Calculated properties

compound; symmetry; system; functional; result; lab value
tetragonal BaHfN₂; P4/nmm; -; DFT (r2SCAN); "modulus of rigidity (G) 45 GPa; Young's modulus E 119 GPa"; -
tetragonal Cd₃InO₄; I4̄2m; -; phonons alone in r2SCAN, at 300 K; "electron MFP at 300 K (r²SCAN, incl. SOC correction if any) 19.1 nm; resistivity due to electron-phonon scattering at 300 K 17.58 uOhm cm"; -
rocksaline MgMoN₂; -; -; HSEsol; net magnetization 0.00 μB per atom; -
hexagonal KCuTe; P6₃/mmc; -; strained cells' levels (r2SCAN, without spin-orbit coupling); CBM deformation potential E_def 4.5 eV; -
orthorhombic Ba₂YCu₃O₇ (Y-123); Pmmm; -; r2SCAN, at 300 K with vibrations; vibrationally corrected r²SCAN volume at 300 K 13.44 Å3/atom; volume 13.25 Å³/atom (diffraction)
ZnAl2Se4; Fd-3m; -; DFT (r2SCAN); "modulus of rigidity (G) 39 GPa; Young's modulus E 100 GPa"; -
FeSi-type RuSi; P213; -; r2SCAN+rVV10; net magnetization 0.00 μB per atom; -
Sr2YSbO6; P21/c; (111) surface; DFT (r2SCAN); E_surf 1.34 J/m²; -
Rb2ZrTe3; P21/c; -; r2SCAN's bands fitted to HSE06's (with spin-orbit coupling); electronic band gap used (HSE06 hybrid functional, spin-orbit effects included) 0.69 eV; -
trigonal BaMg₂Sb₂; P3̄m1; -; hybrid DFT (HSE06); enthalpy of formation -0.93 eV atom⁻¹; -
orthorhombic Sr₃As₄; Fdd2; -; G₀W₀@r2SCAN (with r2SCAN's spin-orbit coupling added); "theoretical smallest direct gap from G0W0 with spin-orbit coupling 1.61 eV; theoretical G0W0+SOC direct–fundamental gap difference 0.27 eV"; -
cubic Ti₃ZnO; Pm3̄m; -; DFT (r2SCAN); theoretical bandgap energy 0.00 eV; -
orthorhombic Cu₂PSe₃; Imm2; -; DFT (r2SCAN); enthalpy of formation -0.15 eV atom⁻¹; -
triclinic Y₄Zr₃O₁₂; P1̄; -; a fit to the RPA's screening (on r2SCAN's bands); inverse screening radius 1.42 Å⁻¹; -
monoclinic Ba₂Cu₂ThSe₅; C2/m; -; r2SCAN+rVV10; V/N 26.3 Å3/atom; -
chalcopyrite silver aluminum disulfide; -; -; r2SCAN+rVV10 with independent particles and HSE06's gap, at long wavelengths; "independent-particle birefringence Δn in the long-wavelength limit 0.060; n(0) (IPA) 2.28"; refractive index 2.3 (chalcopyrite)